First-principles data

PBE+D3(BJ) gives a 2D form of monoclinic Hf2ZrSe6 (C2/m) (number of layers: 2) an energy of cleavage of 0.5 J m⁻².

DFT (PBE) predicts that Si incorporated on the In sublattice in rhombohedral ordered Ga0.5In0.5N (R-3m) (substitution level 1/7) has an a of 3.186 angstrom, a unit-cell edge length c of 15.54 angstrom, a mean dopant-site bond length (CN = 6) of 1.982 angstrom and an atomic volume change ΔΩ/Ω0 of 0.410 %.

HSE06 hybrid DFT gives the (101) surface of beta-Cu2HgI4 (I-42m) (5.6 Å film) a calculated Eg of 2.4 eV. Measurements on Cu2HgI4 (I-42m) find a band gap of 1.96 eV (film, optical measurement).

HSE06 hybrid DFT predicts that a neutral Mg vacancy in MgO (R-3m) (under -2.4% of biaxial strain in the (111) plane, 32-atom cell) has a calculated maximum gap around the Fermi energy of 6.081 eV, a calculated energy gap between occupied and unoccupied states of 0.000 eV, a net spin magnetic moment per cell of 1.995 μB and a highest spin moment of any atom of 0.203 μB. In the lab, undoped MgO (magnesia, Fm-3m) shows a band gap of 7.8 eV.